DFT results

Within HSE06@PBE, ordered ZrGe0.5Si0.5O4 (No. 82) (-2% biaxial strain in the (001) plane) is found to have a theoretical electronic band gap of 6.40 eV.

Within LDA, a 2D slab of BiSb3Se3Te3 (+1% uniaxial strain in its plane, at right angles to a shortest lattice vector) is found to have a theoretical electronic band gap of 0.71 eV.

Within HSE06, cubic PbTiO3 (Pm-3m) is found to have a theoretical electronic band gap of 2.76 eV.

A 2D slab of Ge2Sb2Te was studied in PW91, where its theoretical electronic band gap equals 0.00 eV.

As measured, ZnSe0.5Te0.5 (alloy, F-43m) has a band gap of 2.12 eV. Within RPBE, ordered ZnSe0.5Te0.5 (No. 160) is found to have a theoretical electronic band gap of 0.56 eV.

Bi2Ca2Zn (No. 72) was studied in PBE, where its theoretical electronic band gap equals 0.00 eV.

Within PBE, a sheet of TaWS2Se2 is found to have a theoretical electronic band gap of 0.00 eV.

B20 cobalt monosilicide (-3% uniaxial strain along [001]) was studied in PBEsol, where its theoretical electronic band gap equals 0.00 eV.

ordered Sn0.5Ge0.5SSe (No. 6) (+0.8% uniaxial strain along [001]) was studied in B3LYP, where its theoretical electronic band gap equals 1.35 eV.

Within HSE06@PBE, AlSbO4 (P3121) is found to have a theoretical electronic band gap of 4.65 eV.

Within HSE03, ordered Sc0.5Ga0.5N (No. 166) is found to have a theoretical electronic band gap of 2.45 eV.

Within HSE06@PBE, InGaAl2Sb4 (Cm) (+0.5% uniaxial strain along [001]) is found to have a theoretical electronic band gap of 1.07 eV.

Within r2SCAN, InAlO3 (Cm) (-3% biaxial strain in the (001) plane) is found to have a theoretical electronic band gap of 2.49 eV.

Within HSE06, InO3Sc (No. 161) is found to have a theoretical electronic band gap of 4.19 eV.

Al4AsGa2PSb4 (No. 156) (-2.4% biaxial strain in the (0001) plane, other dimensions held) was studied in PBE0@PBE, where its theoretical electronic band gap equals 1.49 eV.

Within r2SCAN, MnFe2Pt3Ni6 (Pmm2) (+4.5% shear strain between [001] and [100]) is found to have a theoretical electronic band gap of 0.00 eV.

Within r2SCAN, C2SiTi (No. 186) is found to have a theoretical electronic band gap of 1.45 eV.

When unstrained MoN (P63mc) is measured, the band gap is 0 eV (a metal, no gap). MoN (P63/mmc) (-4.5% uniaxial strain along [0001], other dimensions held) was studied in PBE, where its theoretical electronic band gap equals 0.00 eV.

Experimentally, Ti2O3 (R-3c) has a band gap of 0.2 eV (corundum, approximate, semiconducting phase below 390 K). titanium sesquioxide (Ti2O3) (No. 167) was studied in HSE03, where its theoretical electronic band gap equals 0.00 eV.

Within rVV10, WTiO4 (Cmmm) is found to have a theoretical electronic band gap of 0.00 eV.

Within GW (G0W0@PBE), GeSiO4 (I-4) (-3% uniaxial strain along [100]) is found to have a theoretical electronic band gap of 7.68 eV.

Within PBE, ordered PbZr0.5Ti0.5O3 (No. 160) is found to have a theoretical electronic band gap of 2.61 eV.

In experiments on GeSe2 (P21/c), the band gap is 2.74 eV (at an unstated temperature). Within rVV10, GeSe2 (P-3m1) is found to have a theoretical electronic band gap of 0.00 eV.

Within PBE0@PBE, ordered Cd0.5Zn0.5SnO3 (No. 146) (-0.5% biaxial strain in the (0001) plane) is found to have a theoretical electronic band gap of 3.43 eV.